{"formula": "Os2Si3", "sg": "Pbcn", "lab value": "band gap = 2.3 eV (Ru2Si3 type, orthorhombic, 300 K, direct)", "xc": "DFT-HSE06", "theoretical least direct gap [eV]": 1.47}
{"formula": "Cd2EuP2", "sg": "P-3m1, #164", "lab value": "band gap = 1.23 eV (4 K, infrared transmission edge)", "xc": "r2SCAN+D4", "theoretical band gap [eV]": 0.00}
{"formula": "β-sodium ferrite", "xc": "PBE0", "theoretical least direct gap [eV]": 5.47}
{"formula": "Mg2Si", "sg": "Fm-3m", "lab value": "band gap = 0.77 eV (antifluorite, 0 K)", "xc": "SCAN", "theoretical band gap [eV]": 0.43}
{"formula": "CdEuGeS4", "sg": "Ama2, #40", "xc": "RPBE", "remark": "in its own antiferromagnetic order", "magnetic moment [μB/atom]": 0.00}
{"formula": "Rb2In2(Te4O10)(TeO3)2", "sg": "P-1", "xc": "vdW-DF2", "formation energy [eV/atom]": -1.41}
{"formula": "rock-salt europium selenide", "lab value": "formation enthalpy = -392.4 kJ/mol (rock-salt, 298 K)", "xc": "HSEsol", "formation energy [eV/atom]": -2.28}
{"formula": "zirconium tin carbide MAX phase", "lab value": "a = 3.358, c = 14.57 Å (211 MAX phase)", "xc": "revPBE", "lattice constant a [Å]": 3.388, "lattice constant c [Å]": 14.818}
{"formula": "perovskite gadolinium scandate", "lab value": "GdScO3 (Pnma): refractive index = 2.17 (film, ellipsometry at 400 nm)", "xc": "DFT (LDA)", "remark": "of the electrons alone, at long wavelengths", "refractive index": 2.26, "birefringence": 0.0638}
{"formula": "InBr3", "sg": "C2/m", "lab value": "cohesive energy = 2.59 eV per atom (heats of formation)", "xc": "DFT-r2SCAN", "cohesive energy [eV per atom]": 2.62}
{"formula": "RbTi2(PO4)3", "sg": "R-3c", "xc": "HSEsol", "formation energy [eV/atom]": -2.78}
{"formula": "monoclinic B2S3", "sg": "P21/c", "xc": "r2SCANh", "lattice constant a [Å]": 4.160, "lattice constant b [Å]": 10.810, "lattice constant c [Å]": 19.036, "cell angle β [degrees]": 96.33}
{"formula": "CuPbAsS3", "sg": "Pmn21, #31", "xc": "DFT-PBEsol", "formation energy [eV/atom]": -0.33}
{"formula": "beta-lead fluoride", "lab value": "static permittivity = 29.3 (cubic)", "xc": "r2SCANh", "static dielectric constant": 32.2}
{"formula": "brucite Mg(OH)2", "sg": "P-3m1", "xc": "DFT-r2SCAN", "remark": "the highest of several in any direction", "LO phonon at Γ [cm⁻¹]": 3857}
{"formula": "orthorhombic gadolinium aluminate", "xc": "RPBE", "remark": "in its own antiferromagnetic order", "magnetic moment [μB/atom]": 0.00}
{"formula": "delafossite palladium cobaltate", "xc": "DFT-r2SCAN", "cohesive energy [eV per atom]": 4.67}
{"formula": "antifluorite Li2Te", "sg": "Fm-3m", "xc": "r2SCANh", "theoretical least direct gap [eV]": 4.30}
{"formula": "chalcopyrite manganese germanium diarsenide", "xc": "B3LYP", "remark": "in its own antiferromagnetic order", "magnetic moment [μB/atom]": 0.00}
{"formula": "calcium silicon nitride (CaSiN2)", "sg": "Pbca, #61", "xc": "DFT-PBEsol", "formation energy [eV/atom]": -1.37}
{"formula": "rock-salt zirconium carbide", "sg": "Fm-3m, #225", "lab value": "a = 4.689 Å (NaCl type)", "xc": "r2SCANh", "lattice constant a [Å]": 4.706}
{"formula": "V2ZnBa2O8", "sg": "P21/c, #14", "lab value": "volume = 15.12 Å³/atom (diffraction)", "xc": "BLYP", "volume [Å³/atom]": 16.6}
{"formula": "wurtzite zinc sulfide", "sg": "P63mc, #186", "lab value": "bulk modulus = 76 GPa (single crystal)", "xc": "r2SCAN+rVV10", "bulk modulus [GPa]": 81}
{"formula": "potassium metavanadate (KVO3)", "sg": "Pbcm, #57", "lab value": "a = 5.176, b = 10.794, c = 5.68 Å (diffraction, on the paper's own axes)", "xc": "revPBE+D3", "lattice constant a [Å]": 5.257, "lattice constant b [Å]": 10.711, "lattice constant c [Å]": 5.700}
{"formula": "stibiocolumbite (NbSbO4)", "lab value": "refractive index = 2.44 (stibiocolumbite, at 589 nm, middle principal value)", "xc": "HSEsol", "remark": "of the electrons alone, at long wavelengths", "refractive index": 2.30, "birefringence": 0.0427}
{"formula": "B20 CoSi", "sg": "P213", "lab value": "bulk modulus = 207 GPa", "xc": "vdW-DF-cx", "bulk modulus [GPa]": 234}
{"formula": "PbFeO4B", "sg": "Pnma, #62", "xc": "HSEsol, Reuss's bound, as under hydrostatic pressure", "bulk modulus [GPa]": 60}
{"formula": "Ba2In2Se5", "sg": "Pbca", "xc": "r2SCANh", "formation energy [eV/atom]": -1.57}
{"formula": "beta-germanium nitride", "sg": "P63/m, #176", "xc": "DFT-r2SCAN", "volume [Å³/atom]": 12.4}
{"formula": "BiVO8Se2", "sg": "P21/c, #14", "lab value": "volume = 13.71 Å³/atom (293 K, diffraction)", "xc": "B3LYP", "remark": "it relaxed far from the starting structure", "volume [Å³/atom]": 16.3}
{"formula": "antifluorite Li2S", "sg": "Fm-3m", "lab value": "a = 5.71 Å (fluorite, X-ray diffraction)", "xc": "BEEF-vdW", "lattice constant a [Å]": 5.707}
{"formula": "Be3Mn4Si3O12S", "sg": "P-43n", "xc": "r2SCAN+D3", "remark": "D3 may have made this false", "formation energy [eV/atom]": -2.63}